GGA-PBE predicts that LiMn(TeO3)2 in P21/c has a V/N of 12.8 Å³ per atom.

HSE06 predicts that BCN in P3m1 has a V/N of 5.8 Å³ per atom.

r2SCAN+U predicts that lanthanum orthoferrite in Im-3 has a V/N of 12.2 Å³ per atom. In experiments on LaFeO3 (Pnma), the volume is 12.10 Å³/atom (50 K, diffraction).

GGA-PBE gives Sc4Rh7Ge6 in Im-3m a V/N of 16.1 Å³ per atom.

HSE06 predicts that thorium titanate in C2/m has a V/N of 12.8 Å³ per atom. When it is measured, the volume is 12.84 Å³/atom (diffraction).

r²SCAN predicts that UHfTa2C4 in R-3m (without spin polarization) has a V/N of 12.2 Å³ per atom.

r²SCAN predicts that Na2NiFeO4 in P-1 has a V/N of 10.2 Å³ per atom.

r²SCAN predicts that Zr4Ti5Al3 in P-6m2 has a V/N of 18.9 Å³ per atom.

r²SCAN gives ZrTi2BC2 in Cmcm a V/N of 11.4 Å³ per atom.

HSE06+D3 predicts that bismuth(III) sulfide in R-3m has a V/N of 24.8 Å³ per atom. Experiment gives Bi2S3 (Pnma) a volume of 25.35 Å³/atom (diffraction).

r2SCAN+rVV10 predicts that α-lead(II) fluoride in Pnma has a V/N of 15.6 Å³ per atom. Measurements on it find a volume of 15.91 Å³/atom (diffraction).

r2SCAN+rVV10 gives Ba3SnS4 in Pm-3m a V/N of 30.7 Å³ per atom.

r²SCAN gives ScTiSi2 in P2_1/m a V/N of 16.3 Å³ per atom.

r2SCAN+rVV10 gives Sr2HfSe4 in Pbam a V/N of 27.9 Å³ per atom.

r²SCAN predicts that NaAgMnTe2 in Fdd2 has a V/N of 30.2 Å³ per atom.

r²SCAN predicts that ScWB4 in P6/mmm has a V/N of 9.2 Å³ per atom.

r²SCAN predicts that MnSn2O6 in P4_2/mnm has a V/N of 11.1 Å³ per atom.

r²SCAN gives V3Re3BeSi2 in P-62m a V/N of 12.8 Å³ per atom.

r²SCAN gives SrEu(SO3)2 in Pm a V/N of 14.0 Å³ per atom.

r2SCAN+U predicts that ErNiO3 in P21/c has a V/N of 10.4 Å³ per atom. Measurements on ErNiO3 (P21/c) find a volume of 10.52 Å³/atom (diffraction).

r²SCAN gives V2P2O7 in C2/m a V/N of 11.1 Å³ per atom.

r²SCAN predicts that Ga5O6 in P2_1/m has a V/N of 12.1 Å³ per atom.

r2SCAN+U predicts that Na2NiTcO4 in P2/m has a V/N of 10.7 Å³ per atom.

HSE06 predicts that Na2WTcO6 in C2/m has a V/N of 11.3 Å³ per atom.

r²SCAN gives Sc2Pt2Sn in P3m1 a V/N of 20.0 Å³ per atom.

r²SCAN predicts that Li4NiN2 in Cm has a V/N of 11.4 Å³ per atom.

r2SCAN+rVV10 predicts that Li2CdCl4 in Cmmm has a V/N of 20.2 Å³ per atom.

r²SCAN predicts that CaFe2O4-type NaAlGeO4 (without spin polarization) has a V/N of 9.3 Å³ per atom.

r²SCAN predicts that Ba2CaWH6 in Fm-3m has a V/N of 14.4 Å³ per atom.

r2SCAN+U gives SnVF5 in Ima2 a V/N of 20.9 Å³ per atom.

GGA-PBEsol predicts that K2VH7 in P3m1 has a V/N of 14.4 Å³ per atom.

r²SCAN predicts that tribasic sodium phosphate in Fm-3m has a V/N of 14.8 Å³ per atom.